## Nb-Mo-Co compound NbMoCo$_{4}$ in F$\bar{4}$3m
DFT-LDA results
DOS within ~0.2 eV of E$_{F}$: 1.793 states/eV per atom

## GeZnO$_{2}$ in Cmmm
r2SCAN meta-GGA results
effective mass of electrons: 0.33 m_e

## ZrWN (zirconium tungsten nitride) in P4/nmm
r2SCAN meta-GGA results
DOS within ~0.2 eV of E$_{F}$: 0.893 states/eV per atom

## Ta-Ag compound TaAg$_{3}$ in Pm$\bar{3}$m, -3% uniaxial strain along [111]
EAM (force field) results
cell volume per atom: 16.9 A^3/atom

## CdZnSSe in P3m1, +3.6% uniaxial strain along [0001], other dimensions held
DFT-LDA results
lowest ω$_{opt}$(Γ) (< 0 if imaginary): 50.33 cm-1

## ordered WSe$_{1.5}$Te$_{0.5}$, 2D form, +3% uniaxial strain in its plane, at right angles to a shortest lattice vector
r2SCAN meta-GGA results
remark: doubtful
electron affinity χ: 3.92 eV

## Co-Cu compound Co$_{5}$Cu in P$\bar{6}$m2, +3% biaxial strain in the (0001) plane
MEAM (force field) results
E$_{strain}$: 19.52 meV per atom
average in-plane stress (σ$_{xx}$ + σ$_{yy}$)/2 (tensile > 0): 8.743 GPa

## MoSeTe in P6$_{3}$mc, +1.5% biaxial strain in the (0001) plane, other dimensions held
HSE06@PBE results
calculated bandgap: 1.03 eV

## CsCl-type HgTe
MACE-MPA-0 (machine-learned potential) results
cell volume per atom: 27.9 A^3/atom
measured: HgTe (F-43m): volume = 33.70 Å³/atom (diffraction)

## ordered YAl$_{0.5}$In$_{0.5}$N$_{2}$ in Cm
PET-OMAD-S+D3(BJ) (machine-learned potential) results
remark: without LO-TO splitting
ω$_{max}$(Γ): 645 cm-1

## AlBAs2, sheet
CHGNet 0.3.0 (machine-learned potential) results
remark: doubtful: it relaxed to a cell whose proportions differ from the given one's by over 8%
average two-dimensional elastic modulus E$_{2D}$: 29.25 N/m

## PbZnTe2 in R-3m, at 3 GPa
r2SCAN meta-GGA results
cell volume per atom: 27.3 A^3/atom

## HfVSe$_{4}$ (hafnium vanadium selenide), 2D form, +4% biaxial strain in its plane
DFT (PBEsol) results
DOS within ~0.2 eV of E$_{F}$: 0.547 states/eV per atom
spin polarization near the Fermi level: 86.49 %
highest spin magnetic moment among all atomic sites: 1.208 μB
E$_{strain}$: 26.62 meV per atom
average in-plane stress (tensile positive): 2.763 N/m

## InAlO$_{3}$ (indium aluminum oxide) in R3c, +2% biaxial strain in the (0001) plane
DFT (PBE) results
a: 5.303 Å
length of lattice vector c: 13.34 Å
density: 5.821 g/cm3
average nearest-neighbour interatomic distance: 1.973 Å
d$_{min}$(In–first shell): 2.153 Å
d$_{max}$ from In to its first coordination shell: 2.318 Å

## MoZrS$_{4}$ (molybdenum zirconium sulfide) in Cmmm, at 2 GPa
r2SCAN meta-GGA results
DOS within ~0.2 eV of E$_{F}$: 0.737 states/eV per atom

## ordered Ba$_{0.5}$Sr$_{0.5}$TiO$_{3}$ in Cm, +3.6% shear strain between [100] and [010]
rigid-ion Morse (force field) results
remark: doubtful
E$_{strain}$: 2.721 meV per atom
shear stress τ: 1.952 GPa